Mean speed of sound: calculated and measured

stannite Cu2CoSnS4. In the lab it is 2.562 km/s (polycrystal, 97% dense, ultrasonic). Calculations give 2.97 km/s with r²SCAN.

Ni2SiO4 spinel. In the lab it is 4.997 km/s (measured elastic constants). Calculations give 5.07 km/s with r2SCAN+U.

cubic Tm2O3. Experiment gives 3.03 km/s (polycrystal, 96% dense). Calculations give 3.2 km/s with r²SCAN.

pyrope (Mg3Al2Si3O12). Experiment gives 5.589 km/s (measured elastic constants). Calculations give 5.71 km/s with r²SCAN.

orthorhombic ZnSb (Pbca). In the lab it is 2.462 km/s (polycrystal, 295 K, Debye average of ultrasonic speeds). Calculations give 2.61 km/s with r²SCAN.

ZnSnSb2 (I-42d). Measurements give 2.558 km/s (polycrystal, 295 K, Debye average of pulse-echo speeds extrapolated to zero porosity). Calculations give 2.43 km/s with r2SCAN+rVV10.

jadeite (NaAlSi2O6) (C2/c). Experiment gives 5.578 km/s (measured elastic constants). Calculations give 5.71 km/s with r²SCAN.

MgAgAs-type ErNiSb. Measurements give 2.75 km/s (half-Heusler (MgAgAs type), ceramic, 300 K, pulse-echo ultrasound). Calculations give 2.95 km/s with r²SCAN.

wurtzite GaN (P63mc). In the lab it is 4.939 km/s (single crystal, average of measured single-crystal elastic constants). Calculations give 4.79 km/s with r²SCAN and 4.77 km/s with r2SCAN+rVV10.

alpha-TeO2 (P41212). In the lab it is 1.907 km/s (single crystal, 303 K). Calculations give 2.07 km/s with r²SCAN.

orthorhombic MgSiN2 (Pna21). In the lab it is 6.65 km/s (polycrystal). Calculations give 6.65 km/s with r²SCAN.

cubic Laves phase NbCr2. Measurements give 3.695 km/s (from measured elastic moduli). Calculations give 3.2 km/s with r²SCAN.

fluorite-type SrCl2. In the lab it is 2.52 km/s (195 K, Debye average of orientation-averaged ultrasonic speeds). Calculations give 2.51 km/s with r2SCAN+rVV10.

Ca3Al2Si3O12 garnet. In the lab it is 5.981 km/s (measured elastic constants). Calculations give 6.09 km/s with r²SCAN.

Ag (Fm-3m). Experiment gives 1.817 km/s (Debye average of CRC Handbook measured speeds). Calculations give 1.9 km/s with r²SCAN.

InGeTe3 (R-3). Measurements give 1.615 km/s (polycrystal, Debye average of longitudinal and transverse speeds) and 1.891 km/s (polycrystal, Debye average of longitudinal and transverse speeds). Calculations give 1.77 km/s with r2SCAN+rVV10.